First-principles data

(010)-oriented In3AsSb2 surface in C2/m, no. 12, 8.9 Å film / PET-MAD-S 1.6 (machine-learned potential) / surface energy per unit area: 0.3 J/m^2
CaMgSc2Zn4 in R-3m, no. 166 / r²SCAN / heat of formation: -0.3 eV/atom
Ga2NAs in Pm, no. 6, neutral arsenic-on-nitrogen antisite defect (AsN) (site 2 of 3), 24-atom cell / r²SCAN / DOS near EF (about ±0.4 eV): 0.068 states/eV per atom
SrNi4In2 in I4/mcm, no. 140 / r²SCAN / V/N: 17 Å³ per atom
CuNiV2O7 in Cc, no. 9 / GGA-PBEsol / heat of formation: -1.7 eV/atom
TaPt2 in I4/mmm, no. 139 / r2SCAN+SOC / V/N: 16 Å³ per atom [measured: TaPt2 (Cmcm): volume = 15.90 Å³/atom (diffraction)]
Sc2NiAs in Amm2, no. 38 / GGA-PBEsol / polycrystalline transverse sound velocity: 3.452 km s⁻¹ / θD^el: 442.6 K
(001)-oriented Pb2CdS3 surface in Cmcm, no. 63, 5.8 Å film / r²SCAN / electron affinity χ: 3.0 eV
CoPt3Cu5 in Fmm2, no. 42 / EAM (force field) / arithmetic mean of the Voigt and Reuss shear moduli: 49.46 GPa / Hill-averaged Young's modulus: 135.3 GPa / maximum phonon frequency at Γ (simulation cell): 246.0 cm^-1 / alloy formation enthalpy from the I4/mmm parent compounds Co4Cu5 and Pt4Cu5: -17.54 meV atom⁻¹ / VRH Poisson's ratio: 0.367 / polycrystalline longitudinal sound velocity: 4.018 km s⁻¹
BaPt2AsSb in P21/m, (010) surface, 6.9 Å film / HSE (remark: doubtful: the cell's symmetry or starting geometry may have kept it from a lower structure) / DOS near EF (about ±0.2 eV): 0.401 states/eV per atom
TaNb2N3 in P-3m1, no. 164 / optB88-vdW / DOS near EF (about ±0.4 eV): 0.202 states/eV per atom
Ca4Co4BC3 in I4mm, no. 107 / SevenNet-0 (machine-learned potential) / K0: 41 GPa
CdAl4Sb4S in Cm, no. 8 / revPBE0 / computed maximum gap around the Fermi energy: 2.106 eV / computed energy separation between the highest filled and lowest empty states: 2.106 eV
YPtNi in P-62m, no. 189 / r²SCAN / computed band-gap energy: 0.0 eV
Ta2Nb4As3P3 in Cm, no. 8, vanadium substitutional on niobium (site 1 of 4), 1 in 12 / r²SCAN / a-axis lattice constant: 12.05 Å / b lattice parameter: 3.406 Å / c-axis length: 10.09 Å / mean dopant–neighbour distance over the 6 closest atoms: 2.515 Å / lattice volume change on a per-atom basis: -0.799 %
ordered LaSe0.5S0.5Te2, neutral selenium-site vacancy (VSe) in a sheet, 32-atom cell / GGA-PBEsol / DOS near EF (about ±0.4 eV): 0.243 states/eV per atom
(11-20)-oriented NiF3 surface in R-3, no. 148, 12.0 Å film / GGA-PBEsol / magnetic moment: 0.2 μ_B/atom
Rh2O3(II)-type Fe2O3, silicon substitutional on oxygen (SiO) (site 1 of 2), 1 in 24 / r²SCAN (remark: doubtful) / substitution energy: -0.6 eV
Ag2CdGeS4 in Pmn21, V substituting for Ag, 1 in 8 / HSE (remark: doubtful: it includes the strain energy of another functional's geometry) / substitution energy: -0.2 eV
TaW4MoN6 in P3m1, no. 156, neutral tantalum-site vacancy (VTa), 48-atom cell / HSE / DOS near EF (about ±0.4 eV): 0.464 states/eV per atom
FrYPo2 in P6_3/mmc, no. 194 / HSE / computed maximum gap around the Fermi energy: 1.805 eV / computed energy separation between the highest filled and lowest empty states: 1.805 eV
Ti4SnBiN2 in P-6m2, (11-20) surface, 4.8 Å film / HSE12 / computed band-gap energy: 0.0 eV
keatite (SiO2) / revTPSS (remark: doubtful: it includes the strain energy of another functional's geometry) / heat of formation: -2.8 eV/atom [measured: SiO2 (alpha, P3121): formation enthalpy = -910.94 kJ/mol (298 K)]
SrMgAlSn2 in I-4m2 / GGA-PBEsol / DOS near EF (about ±0.4 eV): 0.382 states/eV per atom
IrSnSe4 in C2/m, no. 12, free-standing 2D crystal, 1 layer / rVV10 / vacuum work function: 5.8 eV
Cr5Mn in C2/m, no. 12 / GGA-PBEsol / K0: 287 GPa
kotulskite (PdTe) in P6_3/mmc, no. 194 / HSE / DOS near EF (about ±0.2 eV): 0.438 states/eV per atom / avg. Fermi velocity vF: 6.843 10⁵ m/s
V3Ru5 in Pbam, no. 55, molybdenum substitutional on vanadium (Mo_V) (8-fold site), 1 in 12 / MACE-MPA-0 (machine-learned potential) / substitution energy: 1.0 eV
NiCu6Zn in P4/mmm, no. 123, neutral hydrogen interstitial defect (H_i), 32-atom cell / HSE / DOS near EF (about ±0.4 eV): 0.244 states/eV per atom
(110)-oriented Y3AlN surface in Cmcm, no. 63, 13.6 Å film / vdW-DF3-opt2 (remark: doubtful: it includes the strain energy of another functional's geometry) / surface energy per unit area: 1.3 J/m^2
(100)-oriented TaNb2Ge2 surface in P4/mbm, no. 127, 10.2 Å film / rev-vdW-DF2 / DOS near EF (about ±0.2 eV): 0.587 states/eV per atom
(100)-oriented Ag2GeTe3 surface in Imm2, no. 44, 8.9 Å film / HSE12s+SOC (remark: doubtful: this k-mesh is coarse for a metal) / IP: 5.3 eV